First-principles data

Calculations on Au1 F2 Rb1 in Pa3̄, cubic with r2SCAN yield a mass density of 5.91 g/cm³, a decomposition energy ΔEd (compound minus competing phases) of 130 meV/atom and an atomization energy per atom of 3.29 eV/atom.
When RbClO4 (F-43m) is measured, the volume is 18.65 Å³/atom (diffraction). With r2SCAN, we obtain for cubic RbClO4 in F-43m a mean atomic volume of 18.4 Å³/atom.
With r2SCAN, we obtain for Nd6 O10 in C2/m, monoclinic a formation energy from the elements of -3.41 eV/atom.
With r2SCAN, we obtain for LuHfReNi in F-43m a mean atomic volume of 17.4 Å³/atom.
Experimentally, Eu2SiS4 (monoclinic, P21/m) has a density of 4.561 g/cm³ (single crystal, calculated from X-ray cell). With PBE, we obtain for europium thiosilicate in P2₁, monoclinic a mass density of 4.52 g/cm³, a decomposition energy ΔEd (compound minus competing phases) of -4 meV/atom and an atomization energy per atom of 4.50 eV/atom.
With r2SCAN+rVV10, we obtain for Na1 O6 Ru1 W1 in R3, rhombohedral a theoretical energy gap of 0.00 eV.
Calculations on CsAl2F7 in Cmcm with r2SCAN+rVV10 yield a compression modulus of 51 GPa.
Calculations on Cu1 F2 O2 Si1 in Cmcm, orthorhombic with r2SCAN+rVV10 yield a formation energy from the elements of -2.44 eV/atom.
With PBE, we obtain for Al1 F6 Mo1 in Fm3̄m, cubic a mass density of 3.36 g/cm³, a decomposition energy ΔEd (compound minus competing phases) of 33 meV/atom and an atomization energy per atom of 4.94 eV/atom.
Calculations on Cs2CoF5 in I4mm with r2SCAN yield a total magnetic moment per atom of 0.00 μB per atom.
Calculations on Ga1 K1 Se2 in I4̄2d, tetragonal with r2SCAN+rVV10 yield a total magnetic moment per atom of 0.00 μB per atom.
With r2SCAN+rVV10, we obtain for Y(OH)F₂·H₂O in Pnma, orthorhombic a mean atomic volume of 9.0 Å³/atom.